Calculated properties

With optB86b-vdW, we obtain for an atomically thin sheet of monoclinic TaReS₄ (tantalum rhenium sulfide) (No. 6) (2 layers) (remark: doubtful) an ionisation energy of 5.48 eV.
Calculations on tetragonal ZrNb₂CN₂ (No. 139) with MACE-MPA-0 (machine-learned potential) yield a lowest ω_opt(Γ) (< 0 if imaginary) of 70.94 cm⁻¹.
With PBE+D3(BJ), we obtain for an atomically thin sheet of trigonal CaFCl (No. 156) (1 layer) (remark: doubtful) an ionisation energy of 6.12 eV.
With PBE+D3(BJ), we obtain for a neutral Pt-site vacancy (V_Pt) (site 2 of 4) in trigonal Pt₄S₃Se₅ (No. 156) (36-atom cell) (remark: doubtful: the average over energy may be far from the value at the Fermi level itself, and can even change the other way) an average DOS within approximately ±0.4 eV of the Fermi level of 0.317 states/eV per atom.
Calculations on a (0 1 0)-oriented surface of monoclinic copper(II) fluoride (11.6 Å film) with DFT (PBEsol) (remark: doubtful) yield an average DOS within approximately ±0.2 eV of the Fermi level of 0.816 states/eV per atom.
With PET-OMAD-S (machine-learned potential), we obtain for monoclinic InGaAl₅PAs₆ (No. 8) an E_form of -0.39 eV per atom.
With r2SCAN meta-GGA, we obtain for Ni substituting for Li (Ni_Li) (3-fold site) in hexagonal intermetallic LiCaSn (No. 187) (1 in 12) an average DOS within approximately ±0.4 eV of the Fermi level of 0.479 states/eV per atom.
With HSE03, we obtain for a (112̄0)-oriented surface of rhombohedral MgZnO₂ (magnesium zinc oxide) (No. 160) (8.1 Å film) a calculated minimum direct energy gap of 3.196 eV. Experimentally, MgZnO2 (alloy, P63mc) has a band gap of 4.5 eV (film).
With HSE06@PBE, we obtain for a sheet of Sb4S5Se (Cm) (2 layers) a calculated minimum direct energy gap of 0.704 eV.
With DFT (PBE), we obtain for zinc-blende CdTe (F-43m) an average volume per atom of 36.4 A^3/atom. Experimentally, it has a volume of 34.01 Å³/atom (diffraction).
Calculations on Nb substituting for Zr (Nb_Zr) (site 2 of 2) in orthorhombic HfZr₃O₈ (hafnium zirconium oxide) (No. 25) (1 in 12) with DFT (PBE) yield a cell length a of 3.616 Å, a length of lattice vector b of 7.228 Å, a lattice parameter c of 5.273 Å, a mean dopant–neighbour distance over the 4 closest atoms of 2.004 Å and a change in cell volume per atom of -0.206 %.
With rVV10, we obtain for Pt5S2Se8 (P1) an average DOS within approximately ±0.4 eV of the Fermi level of 0.229 states/eV per atom.
With rSCAN, we obtain for monoclinic Hf₂ZrC₃ (hafnium zirconium carbide) (No. 10) an average DOS within approximately ±0.4 eV of the Fermi level of 0.125 states/eV per atom.
With DFT (PBEsol), we obtain for Se substituting for P in Pd5InP (P4/mmm) (1 in 4) an average DOS within approximately ±0.4 eV of the Fermi level of 0.259 states/eV per atom.
Calculations on a (1 0 1)-oriented surface of tetragonal cupric oxide (No. 131) (7.7 Å film) with DFT (PBE) yield a nearest-neighbor distance averaged over all atoms of 1.880 Å, a film thickness (nucleus to nucleus) of 6.203 Å and a minimum interatomic distance of 1.843 Å.
With PET-OMat-S (machine-learned potential), we obtain for monoclinic AlGa₃PAs₂Sb (No. 8) a polycrystalline P-wave velocity of 4.889 km/s, a shear sound speed (polycrystalline) of 2.860 km/s and a Debye temperature ΘD from the average sound velocity of 325.1 K.
Calculations on Pb3SnI8 (P2/m) with PET-MAD-S 1.6+D3(BJ) (machine-learned potential) yield an E_form of -0.94 eV per atom.
Calculations on a neutral Te-site vacancy (V_Te) (site 3 of 3) in trigonal Nb₂W₂Se₅Te₃ (No. 156) (36-atom cell, from the pure elements) with rev-vdW-DF2 yield a formation energy of 2.79 eV.
Calculations on a (0 1 0)-oriented surface of orthorhombic Nb₂AsP (No. 44) (8.5 Å film) with WC yield an average DOS within approximately ±0.2 eV of the Fermi level of 0.728 states/eV per atom.
Calculations on an atomically thin sheet of tin disulfide with AM05 yield an electron affinity χ of 5.16 eV.
Calculations on N substituting for O (N_O) (next to 2 Ta) in tetragonal Pb₂ZrTaO₆ (lead zirconium tantalum oxide) (No. 123) (4.17% N) with DFT (PBEsol) yield an average DOS within approximately ±0.4 eV of the Fermi level of 0.335 states/eV per atom.
With DFT (PBEsol), we obtain for Sr substituting for Ca in CaPtSi3 (I4mm) (1 in 5) an energy of substitution of -0.03 eV.
With vdW-DF-cx, we obtain for ScAlInN3 (Cc) (remark: doubtful: it includes the strain energy of another functional's geometry) an E_form of -1.26 eV per atom.
Calculations on a neutral Ca-on-Sn antisite (Ca_Sn) in tetragonal intermetallic CaHfAg₂Sn₄ (No. 123) (32-atom cell) with DFT (PBEsol) yield an average DOS within approximately ±0.4 eV of the Fermi level of 0.430 states/eV per atom.